First-principles data

formula  space group  system  theory  remark  top optical phonon [cm⁻¹]  experiment
Ga$_2$CdTi  P4/mmm, No. 123  -  PET-OMat-S (machine-learned potential)  without LO-TO splitting  226  -
Zn$_3$Cu$_2$  R$\bar{3}$m, No. 166  -  PBEsol  without LO-TO splitting  207  -
SnPbIn$_2$Rb$_2$  P4mm, No. 99  -  HISS  without LO-TO splitting  144  -
CdSrAsI  R$\bar{3}$m, No. 166  +2% (0001) biaxial strain  HSE06+D3(BJ)  without LO-TO splitting  187  -
tetragonal GaAgS$_2$  -  -3% (110) biaxial strain  r2SCAN  without LO-TO splitting  379  unstrained GaAgS2 (I-42d): highest zone-centre phonon 368 cm⁻¹ (a transverse E mode)
Sc2InGaN4  Cmmm  -  PBEsol  without LO-TO splitting  627  -
MgAgIn  F-43m  -  PET-OMAD-S (machine-learned potential)  without LO-TO splitting  196  -
RhZrHf$_2$  P4/mmm, No. 123  uniaxial strain ∥ [110]: +0.8%  HSE06  without LO-TO splitting  184  -
β-FeB  -  -  PET-OMat-S (machine-learned potential)  without LO-TO splitting  759  -
Zn$_2$La$_2$AsSbO$_2$  P4mm, No. 99  -  GAM  without LO-TO splitting  374  -
PbHf$_3$Ba$_4$O$_{12}$  P4/mmm, No. 123  -  r2SCAN  without LO-TO splitting  738  -
ordered In$_{0.5}$Ga$_{0.5}$S  P2$_1$/m, No. 11  +2.4% (010) biaxial strain  LDA  without LO-TO splitting  416  -
Zn$_4$PbS$_3$Se$_2$  C2/m, No. 12  -  PET-MAD-S 1.6 (machine-learned potential)  without LO-TO splitting  315  -
Zn$_2$Cu$_2$CdSe$_5$  R3m, No. 160  -  PBEsol  without LO-TO splitting  217  -
L12 Pt$_3$Zr  -  -  PBEsol  without LO-TO splitting  177  -
GaZn$_2$CuTe$_4$  I$\bar{4}$2m, No. 121  -0.8% (100) biaxial strain  PBEsol  without LO-TO splitting  203  -
WVNb  P$\bar{3}$m1, No. 164  strained +1.8% in shear between [0001] and [1$\bar{1}$00]  SevenNet-0 (machine-learned potential)  without LO-TO splitting  217  -
CsCl-type AlCo  -  -  LDA  without LO-TO splitting  351  -
ytterbium tungsten fluoride (YbWF6)  Fm-3m  -  r2SCAN  without LO-TO splitting  599  -
YCuTe$_2$  R3m, No. 160  -  r²SCAN+D3(BJ)  without LO-TO splitting  229  -
Ga3PSb2  P3m1  -  PET-OMat-S+D3(BJ) (machine-learned potential)  without LO-TO splitting  346  -
In$_2$ScSbTe$_6$  Pm, No. 6  -  rVV10  without LO-TO splitting  199  -
Cl$_3$F  Cmc2$_1$, No. 36  P = 4 GPa  HSE06+D3  without LO-TO splitting  642  -
Rb4SSe  P4/mmm  +1% biaxial strain in the (001) plane  WC  without LO-TO splitting  153  -
Mo$_5$Ti$_3$  Im$\bar{3}$m, No. 229  -  PET-OMat-S (machine-learned potential)  without LO-TO splitting  271  -
NaHS  I4/m  +2.4% biaxial strain in the (001) plane, other dimensions held  PBEsol  without LO-TO splitting  2363  -
ScBaS$_2$F  P4/mmm, No. 123  -  PBEsol  without LO-TO splitting  398  -
GaY$_2$Te  R$\bar{3}$m, No. 166  -  PET-MAD-S 1.6 (machine-learned potential)  without LO-TO splitting  185  -
CsBH$_4$  F$\bar{4}$3m, No. 216  -  LDA  without LO-TO splitting  2336  CsBH4 (Fm-3m): highest zone-centre phonon 2287 cm⁻¹ (powder, 295 K, Raman)
Ba3Ca3Bi2SbH3  R32  at 2 GPa  HSE03  without LO-TO splitting  897  -
ordered Cd$_{0.25}$Zn$_{0.75}$O  P$\bar{4}$m2, No. 115  +1% axial strain along [001] at fixed cross-section  HSE06  without LO-TO splitting  544  -
ordered Ge$_{0.5}$Sn$_{0.5}$O$_2$  Cc, No. 9  -  PBEsol  without LO-TO splitting  894  -